First-principles data

LiMgAlF6 (P-31c) / DFT-LDA (remark: doubtful) / reciprocal of the direction-averaged inverse hole effective mass: 2.356 m0
BaSrTi2O6 (P4/mmm) / PET-MAD-S 1.6 (machine-learned potential) / V/N: 12.3 A^3/atom
AuIn2 (Fm-3m) / SevenNet-0 (machine-learned potential) (remark: without LO-TO splitting) / ω_max(Γ): 87 cm-1
MnNi3Al2 (I4/mmm), I4/mmm order with 56% unlike pairs / GGA-PBEsol / formation energy: -0.46 eV atom⁻¹
ordered AlP0.5As0.5 (R3m), +3% uniaxial strain along [0001], other dimensions held / PET-OMAD-S (machine-learned potential) / energy relative to the unstrained structure: 8.504 meV/atom / uniaxial stress σ (positive in tension): 4.109 GPa
SnPtS4, nanosheet, +3% uniaxial strain along a shortest lattice vector, other dimensions held / HSE / ionization potential (IP): 6.94 eV
NiAs-type MoN (P63/mmc), +2.4% uniaxial strain along [0001], other dimensions held / DFT-LDA / DOS within ~0.2 eV of EF: 0.487 states/eV per atom / average vF: 6.815 10⁵ m/s / energy relative to the unstrained structure: 14.02 meV/atom / uniaxial stress σ (positive in tension): 18.74 GPa
GaAl2BN4 (P3m1) / GGA-PBE / elastic stiffness constant C13: 90.98 GPa / elastic stiffness constant C33: 502.4 GPa / elastic stiffness constant C44: 99.04 GPa
CuSbF4 (Cmmm), at 3 GPa / SevenNet-l3i5 (machine-learned potential) (remark: doubtful: it relaxed to a cell whose proportions differ from the given one's by over 8%) / V/N: 14.5 A^3/atom
alpha-CsPbI3 / GW (G₀W₀@PBE) / computed Eg: 2.17 eV
WSTe (Pm) / r²SCAN+D3(BJ) / unit-cell edge length a: 5.910 angstrom / lattice parameter b: 3.332 angstrom / c: 13.56 angstrom / density ρ: 8.541 g cm⁻³ / mean NN distance: 2.536 angstrom / conventional unit-cell parameter β: 90.27 degrees
rock-salt InN (Fm-3m), started as Cmcm / PET-OMAD-S (machine-learned potential) / V/N: 12.6 A^3/atom; vs measured: InN (P63mc): volume 15.39 Å³/atom (diffraction)
YVO2Se2 (P-4m2) / GGA-PBE / computed Eg: 0.00 eV
W3MoS4Se4 (P-6m2) / MACE-MPA-0 (machine-learned potential) (remark: doubtful: it includes the strain energy of another functional's geometry) / formation energy: -0.67 eV atom⁻¹
antiperovskite Ca3SbN, +1% uniaxial strain along [110] / revPBE / computed lowest direct bandgap: 0.394 eV
zb-MnAs / MACE-MPA-0 (machine-learned potential) / energy relative to the Pnma phase: 437.9 meV/atom
cubic Rb2MnF6 / r²SCAN / computed Eg: 3.45 eV
CaCu2O2 (I41/amd), -1% biaxial strain in the (001) plane / GGA-PBE / computed lowest direct bandgap: 1.452 eV
TaGeSi (P3212) / r²SCAN / computed Eg: 0.00 eV; vs measured: TaGeSi (phase not stated): band gap 0 eV (metallic, no gap)
sinoite (Si2N2O) / GGA-PBEsol / formation energy: -1.73 eV atom⁻¹; vs measured: formation enthalpy -888 kJ/mol (powder, 298.15 K, Knudsen-cell mass spectrometry)
ordered Ge0.75Si0.25O2 (P2/m), at 10 GPa / r²SCAN / reciprocal of the direction-averaged inverse hole effective mass: 1.250 m0
LaPt5 (P6/mmm), +3% biaxial strain in the (0001) plane / GGA-PBEsol / V/N: 19.0 A^3/atom; vs measured: unstrained LaPt5 (P6/mmm): volume 18.42 Å³/atom (diffraction)
GaN, +1.5% shear strain between [1-100] and [0001] / Stillinger-Weber (force field) / energy relative to the unstrained structure: 0.783 meV/atom / shear stress: 1.454 GPa
GaSnC2 (R-3m), at 7.5 GPa / DFT-LDA / V/N: 11.3 A^3/atom